r2SCAN+D3(BJ) gives NbSn2S6 [C2/m] a lattice constant a of 13.27 Å, a lattice constant b of 3.552 Å, a lattice constant c of 8.706 Å, a density of 4.347 g/cm³, a mean distance to the nearest neighbour of 2.507 Å and a β of the conventional cell of 103.3 °. r²SCAN predicts that Sr2AgPd3Al4 [P-4m2, no. 115] has a volume of 20.5 Å³/atom. HSE predicts that CaGa2S4 [I4/m, no. 87] (remark: doubtful) has an electron effective mass of 0.28 m_e. DFT-LDA gives Na2CdBr4 [Cmmm, no. 65] a formation energy of -1.52 eV/atom. GGA-PBEsol predicts that perovskite SrFeO3 (+1% biaxial strain in the (111) plane) has a magnetic moment of 0.69 μB/atom. Experimentally, unstrained SrFeO3 (Pm-3m) has a saturation moment per atom of 0.7 μB (in a saturating field, 4 K, pulsed-field magnetization along [111]). SCAN gives Co4CuSe8 [F-43m, no. 216] (+1% biaxial strain in the (111) plane) a density of states within about 0.4 eV of the Fermi level of 0.462 states/eV per atom. GGA-PBEsol gives Ca2ZrS2Se2 [I4/mmm, no. 139] (at 1 GPa) a calculated band gap of 0.00 eV. HSE predicts that HfZrMoTiO8 [P222, no. 16] (+0.8% uniaxial strain along [010]) has a volume of 10.6 Å³/atom. r2SCAN+rVV10 gives InScN2 [P3m1, no. 156] an energy relative to the P-3m1 order with 50% unlike pairs of 3.095 meV/atom. TASK predicts that HfNbPtS6 [P3m1, no. 156] has a density of states within about 0.2 eV of the Fermi level of 0.244 states/eV per atom. WC predicts that NbW2Re4 [I4mm, no. 107] (remark: doubtful: it includes the strain energy of another functional's geometry) has a formation energy of 0.09 eV/atom. HSE predicts that CoPtPd2Si5 [P3m1] has a density of states within about 0.2 eV of the Fermi level of 0.272 states/eV per atom.